Calculated properties

Formula, Symmetry, Case, experiment, Theory, Remark, Result
fcc rhodium, -, -, "bulk modulus 270.4 GPa (298 K, isothermal)", PBEsol, doubtful, bulk modulus B0 297 GPa
Zr₅S₄ (zirconium sulfide), #87, -0.75% biaxial strain in the (001) plane, -, r2SCAN, -, density of states N(E) averaged over approximately EF ± 0.2 eV 0.668 states/eV per atom; strain energy per atom 1.183 meV/atom; average in-plane stress (tensile positive) -1.251 GPa
CdMnOS, #129, on the lattice of CdCoOS, -, r2SCAN, -, spectral reflectance at 589 nm 17.34 %; index of refraction n for 589 nm light 2.075; k at 589 nm 0.766; index of refraction n for 193 nm light 1.468; k at 193 nm 1.478
Ba-Sn compound Ba₄Sn, #87, -, -, PET-OMAD-S (machine-learned potential), doubtful: it relaxed to a cell whose proportions differ from the given one's by over 8%, lowest optical phonon frequency at Γ (imaginary shown as negative) 44.83 cm⁻¹
Ni3CoInBi, P-6m2, -, -, HSE06, -, computed energy band gap 0.0 eV
ScInS₂ (scandium indium sulfide), #194, -0.5% biaxial strain in the (10-10) plane, -, HSE06, -, effective mass of electrons 0.39 m_0
COSe, #160, -, -, rVV10, -, average volume per atom 22 Å^3/atom
AgCdInSe₃ (silver cadmium indium selenide), #9, -, -, PBEsol, -, average volume per atom 28 Å^3/atom
IrBiS (iridium bismuth sulfide), #198, -3.6% uniaxial strain along [001], -, TASK, doubtful, directionally averaged hole effective mass (harmonic mean) 0.393 m_0
BaSrCa2Se8, P422, -, -, PBEsol+D3(BJ), -, directionally averaged hole effective mass (harmonic mean) 0.411 m_0
Cu2FeGeSe4, Pmn21, -, -, HSE06, not the ground state, computed energy band gap 1.1 eV
molybdenum hexafluoride, #162, -, MoF6 (Pnma): volume 14.84 Å³/atom (diffraction), rev-vdW-DF2, doubtful: two programs disagree under rev-vdW-DF2, average volume per atom 15 Å^3/atom
Ta-Nb compound Ta₅Nb₂, #139, -3% biaxial strain in the (001) plane, -, r2SCAN, "doubtful: the k-mesh, or the interpolation on it, may be too coarse", density of states N(E) averaged over approximately EF ± 0.2 eV 1.308 states/eV per atom
tetragonal CHN, -, at 1 GPa, -, HSE06+D3, -, average volume per atom 12 Å^3/atom
MgMnSi, P4/nmm, -1.2% uniaxial strain along [001], -, r2SCAN, -, density of states N(E) averaged over approximately EF ± 0.2 eV 0.521 states/eV per atom; DOS spin polarization near EF -21.21 %; largest local magnetic moment (spin contribution) 2.605 μ_B
KScSiSe2S2, P21, -, -, LDA, -, directionally averaged hole effective mass (harmonic mean) 1.316 m_0